Simulation summary

[r2SCAN+D4] Na3Sr3Sb2Bi [P-62m], (10-10) surface, 21.3 Å film: computed band-gap energy = 0.81 eV
[HSE06] CaZrIr2 [No. 123]: computed band-gap energy = 0.00 eV
[HSE06] AuSnInSe3 [Cmcm], (010) surface, 13.9 Å film: computed band-gap energy = 1.58 eV
[PBEsol] ZrAuIn [No. 194], (11-20) facet, 4.8-Å-thick slab: computed band-gap energy = 0.00 eV
[LDA] Sn2SSe3 [No. 8], 2D form, 1 ML: computed band-gap energy = 0.80 eV
[PBEsol] NbPd, (101) thin film, thickness ≈ 9 Å, indexed as {111} in the underlying cubic cell, Cd substituted for the outermost Nb: computed band-gap energy = 0.00 eV
[HSE06] Zr6MoRh [No. 139], (100) facet, 9.3-Å-thick slab: computed band-gap energy = 0.00 eV
[r2SCAN+rVV10] YBiV2O8 [No. 119], (100) facet, 3.6-Å-thick slab: computed band-gap energy = 3.52 eV [experiment: bulk Bi0.5Y0.5VO4 (alloy, I41/amd): band gap = 2.7 eV (diffuse reflectance onset)]
[r2SCAN] Zr2TaMoC4 [No. 160]: computed band-gap energy = 0.00 eV
[PBEsol] K2Pb2AsSb [No. 156], (11-20) facet, 6.6-Å-thick slab: computed band-gap energy = 0.40 eV
[HSE06+D3(BJ)] PtTeS4 [P-1] (remark: doubtful): computed band-gap energy = 0.54 eV
[HSE06] YScFe2CGe2 [No. 8], (010) facet, 5.8-Å-thick slab: computed band-gap energy = 0.00 eV
[HSE06+D3(BJ)] Lu4SiCCl4 [No. 10]: computed band-gap energy = 0.00 eV
[HSE06] Ti2Fe3Sb2 [No. 160], (11-20) facet, 10.4-Å-thick slab: computed band-gap energy = 0.57 eV
[HSE12s] NbGe, (001) thin film, approx. thickness 10 Å, Ta instead of the outermost Nb: computed band-gap energy = 0.00 eV
[r2SCAN] CuAgSi4P6 [No. 8]: computed band-gap energy = 0.00 eV
[HLE17] Ag3Sn [No. 44]: computed band-gap energy = 0.00 eV [experiment: Ag3Sn (Pmmn): band gap = 0 eV (a metal, no gap)]
[HSE06] TaNbPd4 [No. 65]: computed band-gap energy = 0.00 eV
[HSE06] MgHgZnS3 [Imm2]: computed band-gap energy = 2.28 eV
[optPBE-vdW] CuInTeS [No. 9] (remark: doubtful: the gap is so narrow that the bands may be crossed or inverted): computed band-gap energy = 0.09 eV
[HSE06] Si3Ge2Sn [No. 119], (100) facet, 6.0 Å thick hydrogen-passivated film: computed band-gap energy = 1.55 eV
[HSE06] Be2SnGeP4 [I-4]: computed band-gap energy = 1.64 eV
[r2SCAN+rVV10] CoNi2Al4 [No. 166], (0001) facet, 6.5-Å-thick slab: computed band-gap energy = 0.00 eV
[LDA] Zr2ScIr6Co3 [C2/m]: computed band-gap energy = 0.00 eV